Computed values

## ZrCl₄ (space group P2/c), uniaxial ε_[010] = -4.5%, ε_⊥ = 0
PBE+D3(BJ) results
remark: doubtful
m_h* (harmonic average over directions): 1.662 m₀

## cubic SrHfO₃
GGA-PBE results
B_0: 162 GPa

## Ta2Ga (space group P63/mmc)
LAK results
calculated band gap: 0.00 eV

## ordered Sn₀.₅Si₀.₅O₂ (space group P2₁/c), uniaxial ε_[100] = +2%, ε_⊥ = 0
DFT-LDA results
conduction-band effective mass: 0.29 m₀

## wurtzite InN (space group P6₃mc), +1% (11-20) biaxial strain
GGA-PBEsol results
volume: 15.7 Å³/atom
measured: unstrained InN (P63mc): volume = 15.39 Å³/atom (diffraction)

## C14 Laves phase NbFe₂ (space group P6₃/mmc), -4.5% (0001) biaxial strain
MEAM (force field) results
volume: 13.1 Å³/atom

## S (space group Cmmm)
GGA-PBE results
ρ: 3.107 g/cm³
avg. NN distance r_NN: 2.576 angstrom
a: 3.638 angstrom
b-axis lattice constant: 3.657 angstrom
unit cell dimension c: 2.576 angstrom
mean distance between the sulfur site and the 6 closest atoms: 2.578 angstrom
measured: S (rhombic α, Fddd): density = 2.07 g/cm³ (293 K)

## Ga6P5As (space group P-4m2)
HSE06@PBE results
calculated minimum direct band gap: 2.164 eV

## Si2CGe (space group R3m), -3% uniaxial strain along [0001]
r²SCAN+rVV10 results
volume: 14.9 Å³/atom

## PbSi₃O₈ (space group C2)
SevenNet-0 (machine-learned potential) results
formation energy from the elements: -2.24 eV/atom

## LaIn₃ (space group Pm-3m)
PET-OMAD-S (machine-learned potential) results
volume: 26.0 Å³/atom

## BiSbSe₂Te, 2D slab, biaxial in-plane strain ε = +2%
r2SCAN meta-GGA results
strain energy E_s: 6.299 meV per atom
average in-plane stress (tensile positive): 1.599 N/m

## tetragonal BaPbO₃
PBEsol0 results
calculated minimum direct band gap: 1.101 eV

## In₆GaAs₇ (space group R3m), +0.5% (0001) biaxial strain
GGA-PBE results
strain energy E_s: 0.441 meV per atom
mean in-plane normal stress in the tension-positive convention: 0.512 GPa

## RuNiCl₆, 2D slab, biaxial in-plane strain ε = -1%
RPBE results
ionization energy: 6.15 eV

## In₂GeSiO₇ (space group Pm)
SevenNet-0 (machine-learned potential) results
volume: 12.7 Å³/atom